Computed values

orthorhombic Co4MgScB4 (space group Pmmn), ISPIN = 1 / DFT-r2SCAN / formation energy: -0.39 eV atom⁻¹
cubic NbKO3 (space group Pm-3m) / r2SCANh / formation energy: -2.77 eV atom⁻¹; vs experiment: NbKO3 (orthorhombic perovskite, Amm2): formation enthalpy -1336 kJ/mol (powder, 298 K, oxide melt solution calorimetry with thermochemical cycle)
orthorhombic V2SrO5 (space group Pmmn) / r2SCAN+rVV10 / formation energy: -2.95 eV atom⁻¹
tetragonal Cd5OS4 (space group I-4m2) / r2SCAN+D4 / formation energy: -0.86 eV atom⁻¹